Simulation summary

When Cd2Zn2TeS3 [Cm] is calculated with HSE, the formation energy from the elements is -0.76 eV per atom.

We ran r²SCAN on ZrMn3CoCu [R3m] (remark: doubtful: it relaxed to a cell whose proportions differ from the given one's by over 8%) and found that its net spin moment is 1.76 μB/atom.

We ran SevenNet-l3i5 (machine-learned potential) on Co2Al2SiGe [Imma] and found that its bulk modulus B is 135 GPa.

When Ge2Sn4Se5Te [P3m1] is calculated with SevenNet-l3i5 (machine-learned potential), the atomic volume is 27.6 Å^3/atom.

We ran MACE-MPA-0 (machine-learned potential) on ordered Ge0.3Si0.7 [R3m] ((0001) plane strained biaxially by +1.5%) and found that its atomic volume is 21.7 Å^3/atom.

We ran r²SCAN on Ta2Nb2GeSi [P4mm] (cell parameters taken from Ta2Zr2GeSi) and found that its near-Fermi-level density of states (DOS, window half-width ≈ 0.2 eV) is 0.510 states/eV per atom.

We ran HISS on Ca2RhPdGa [Imm2] and found that its near-Fermi-level density of states (DOS, window half-width ≈ 0.2 eV) is 0.319 states/eV per atom.

We ran r2SCAN+D3(BJ) on PbMnBr2I2 [C2/m] (remark: doubtful) and found that its harmonic mean of the directional hole effective masses is 0.633 m_0.

When ordered InAs0.25Sb0.75 [Pmm2] is calculated with LDA (remark: without LO-TO splitting), the highest optical phonon frequency at Γ is 210 cm^-1.

We ran r²SCAN on Au2AlGaS4 [I-4] and found that its formation energy from the elements is -0.60 eV per atom.

We ran GW (G₀W₀@r2SCAN) on h-BN [P63/mmc] (+1.5% uniaxial strain along [1-100], other dimensions held) and found that its computed direct band gap is 6.497 eV. In experiments on BN (hexagonal (layered), P63/mmc), the smallest direct gap is 6.42 eV (film, 300 K, photocurrent excitation spectroscopy).

We ran CAM-B3LYP on La2InFeO6 [R-3] (remark: not the ground state) and found that its second-order elastic constant C11 is 176.8 GPa, its second-order elastic constant C12 is 258.3 GPa, its second-order elastic constant C13 is 99.52 GPa, its second-order elastic constant C33 is 254.8 GPa, its second-order elastic constant C44 is -58.46 GPa and its maximum local spin moment is 4.179 μ_B.

When γ-TiAl [P4/mmm] is calculated with PBEsol+DMFT, the max. long-lived d moment (PM state) is 0.299 μ_B, the largest instantaneous d-shell moment m_inst is 1.660 μ_B and the mass enhancement m*/m is 1.298.

When ordered Mg0.5Zn0.5O [R3m] ((0001) plane strained biaxially by +1%) is calculated with GLLB-SC (remark: doubtful), the harmonic mean of the directional hole effective masses is 0.914 m_0.

When Si7C [Pmm2] (under uniaxial strain of -2.4% in the [100] direction) is calculated with GFN1-xTB (tight binding), the strain energy per atom is 5.157 meV atom⁻¹ and the σ_uniaxial (tensile > 0) is -3.577 GPa.

We ran rVV10 on S [Cmcm] and found that its lowest optical phonon frequency at Γ (imaginary shown as negative) is 62.68 cm^-1.